Simulation summary

compound & space group & case & method & result & measured \\
\hline
hexagonal AlPtTi & P6$_{3}$/mmc & nonmagnetic calculation & r2SCAN & formation enthalpy -1.0 eV per atom & - \\
hexagonal Ni$_{8}$LaSrB$_{2}$ & P6/mmm & (10-12) surface, nonmagnetic calculation & PBEsol & specific surface energy 1.9 J m⁻² & - \\
triclinic UK$_{4}$O$_{5}$ & P-1 & - & r2SCAN & Li intercalation capacity 56 mAh/g & - \\
rhombohedral TcNb$_{15}$In$_{16}$O$_{48}$ & R3 & nonmagnetic calculation & r²SCAN+rVV10 & V/N 16 Å³ per atom & - \\
WZnAl2 & I4/mmm & (112) surface, slab: large & RPBE & *CO adsorption energy ΔE from RPBE -2.32 eV & - \\
orthorhombic ordered Mg$_{0.8}$Zn$_{0.2}$Se & Cmc2$_{1}$ & - & r²SCAN+rVV10 & calculated VBM–CBM gap 3.0 eV & - \\
MgZn2Se3 & Imm2 & - & r²SCAN+rVV10 & formation enthalpy -1.0 eV per atom & - \\
rhombohedral MgSb$_{2}$Te$_{4}$ & R-3m & (0001) surface & r²SCAN+rVV10 & valence band maximum below the vacuum level 5.0 eV & - \\
YGe3 & Cmcm & - & r²SCAN+rVV10 & particle elongation (Gibbs–Wulff construction) 1.04; flatness of the minimum-surface-energy crystal shape 1.08; fraction of the Wulff shape covered by the predominant {hkl} family 26 %; Wulff-averaged surface energy 1.121 J m⁻²; E$_{form}$ (5 nm NP) -0.328 eV per atom; sphericity of the Wulff shape 0.96 & - \\
monoclinic Al$_{2}$Si$_{2}$O$_{7}$ & C2/c & - & r2SCAN & net magnetic moment μ 0.0 Bohr magnetons per atom & - \\
β-Ag2Te & P21/c & - & r²SCAN+rVV10 & V/N 22 Å³ per atom & volume 22.61 Å³/atom (diffraction) \\
Mg2TiO4 & P4322 & - & r2SCAN & energy gain upon hole self-trapping 0.758 eV; separation between the STH level and the top of the valence band 2.24 eV & - \\